Simulation summary

CoMnB2 in #26, at 8 GPa by HSE06 (remark: doubtful: the cell isn't fully relaxed) → net magnetization 1.15 Bohr magnetons per atom [measured: Co0.5Mn0.5B (alloy, Pnma) at ambient pressure: saturation moment per atom 0.4245 μB (VSM)]
GaPtNiRu in #216, on the lattice of RuNiPtAl by SOGGA → net magnetization 0.00 Bohr magnetons per atom
Ni2Co3IrRu2 in #47, +0.75% biaxial strain in the (001) plane by OFR2 → net magnetization 0.79 Bohr magnetons per atom
Co8Fe2WNb in #115, +2.25% biaxial strain in the (100) plane by PBEsol → net magnetization 1.02 Bohr magnetons per atom
PdPtCo2 in #123, +1% uniaxial strain along [001] by PBEsol → net magnetization 1.11 Bohr magnetons per atom
TbNaTe2 in #166 by rMS-RPBEl → net magnetization 1.50 Bohr magnetons per atom
Cu2Co2Ti3 in #139, at 12 GPa by r2SCAN+rVV10 → net magnetization 0.19 Bohr magnetons per atom
HgNi7 in #225 by TM (remark: doubtful) → net magnetization 0.47 Bohr magnetons per atom
Ni10Mn in #12 by PBEsol → net magnetization 0.83 Bohr magnetons per atom
GaFeRbF6 in #149, +1.2% shear strain between [0001] and [1-100] by PBE0 → net magnetization 0.44 Bohr magnetons per atom
Nb3Ni2Si in Fd-3m by PBE → net magnetization 0.00 Bohr magnetons per atom
ZnIr2Fe in #166, spins up-up-down-down by LDA → net magnetization 0.00 Bohr magnetons per atom